r2SCAN run on Cd4Te3O (P-43m) finished: mass density = 5.999 g/cm^3, avg. NN distance rNN = 2.479 Å, unit-cell edge length a = 6.170 Å, avg. distance from Te to its 4 NNs = 2.832 Å, avg. distance from O to its 4 NNs = 2.268 Å
r²SCAN+D3(BJ) run on ScZr2PdCu2Al3 (Amm2) finished: volume per atom = 16.6 Å3/atom
TPSS run on BaPbF6 (R-3) finished: volume per atom = 15.7 Å3/atom; vs measured: BaPbF6 (R-3m): volume = 15.08 Å³/atom (diffraction)
PBEsol run on BeZnSe2 (Pna2_1) finished: low-frequency dielectric constant = 9.0
r2SCAN run on BaAgAl3 (I4mm), lattice parameters set to BaAgGa3 values finished: theoretical bandgap energy = 0.00 eV
r2SCAN run on VPdGa (P-62m) finished: mass density = 8.523 g/cm^3, avg. NN distance rNN = 2.635 Å, unit-cell edge length a = 7.349 Å, c-axis length = 2.838 Å, average of the 11 shortest interatomic distances from the Pd site = 2.699 Å
PBEsol run on Rb2KNaPt2C4 (Cm) finished: E_f = 0.01 eV atom⁻¹
PET-OMat-S+D3(BJ) (machine-learned potential) run on NaCuS (P63/mmc) finished: volume per atom = 16.8 Å3/atom
PBEsol run on wurtzite CdTe (P6_3mc), (11-20) biaxial strain, ε = -0.75% (remark: doubtful) finished: average electronic part of the relative permittivity = 8.859, long-wavelength refractive index n∞ averaged over polarisation directions = 2.976; vs measured: unstrained CdTe (F-43m): electronic permittivity = 7.05 (300 K), refractive index = 2.7 (mid-IR optics)
PBEsol run on Ac2NOBr (P3m1) finished: theoretical bandgap energy = 1.53 eV
PBEsol run on Mn2B (I4/mcm), lattice parameters set to Co2B values (remark: without LO-TO splitting) finished: highest-frequency Γ mode without LO–TO splitting = 663 cm^-1
DD-r²SCANH run on GaAl5PAs5 (P3m1), (0001) biaxial strain, ε = -2.4% finished: theoretical minimum direct band gap = 2.668 eV
MS0 run on lithium niobite (LiNbO2), ε_[11-20] = -2%, uniaxial finished: theoretical minimum direct band gap = 1.752 eV
DD-RSH-CAM run on akimotoite (MgSiO3) (R-3), +2.25% shear strain between [11-20] and [0001] finished: theoretical bandgap energy = 10.39 eV; vs measured: unstrained MgSiO3 (enstatite, Pbca): band gap = 8.8 eV (300 K, normal-incidence specular reflectance)
PET-MAD-S 1.6 (machine-learned potential) run on MgTiCuZn (F-43m) finished: longitudinal wave velocity of the polycrystalline aggregate = 5.444 km/s, polycrystalline shear wave velocity = 2.959 km/s, Debye temperature derived from elastic moduli = 398.1 K
PET-OMAD-S (machine-learned potential) run on TaTi2AlB8 (P6/mmm) finished: lowest zone-center optical phonon frequency (negative if imaginary) = 131.5 cm^-1
PBEsol run on In3P2Sb (Imm2) finished: lowest zone-center optical phonon frequency (negative if imaginary) = 46.56 cm^-1, directionally averaged lattice thermal conductivity κL at 300 K = 13.78 W m⁻¹ K⁻¹, isotropic average of the lattice thermal conductivity tensor at 300 K in the absence of isotopic disorder = 13.84 W m⁻¹ K⁻¹
r2SCAN run on Ru2AlP (P4/mmm) finished: basal-plane ρλ = 13.17 10⁻¹⁶ Ω m², bulk resistivity × MFP, c direction = 24.18 10⁻¹⁶ Ω m²
PBEsol+DMFT run on InVSe2 (P-6m2) finished: maximum PM-phase persistent d-shell moment = 0.374 μB, maximum equal-time d-shell moment = 1.908 μB, mass enhancement factor = 1.335
r2SCAN run on HfTiRuZn (I4/mmm) (remark: without LO-TO splitting) finished: highest-frequency Γ mode without LO–TO splitting = 255 cm^-1
PBEsol run on Ti5HfSb2 (P-4m2) finished: volume per atom = 17.7 Å3/atom
HSE06 run on Li2MgCdN2 (R3m), lattice parameters set to Li2MgZnN2 values finished: theoretical bandgap energy = 2.00 eV
r2SCAN run on Cs2TiSe3 (Cmcm), -2% biaxial strain in the (010) plane finished: lowest zone-center optical phonon frequency (negative if imaginary) = 24.09 cm^-1
r2SCAN run on Rh2Sn3Pb (Fmm2), at 12 GPa finished: volume per atom = 18.7 Å3/atom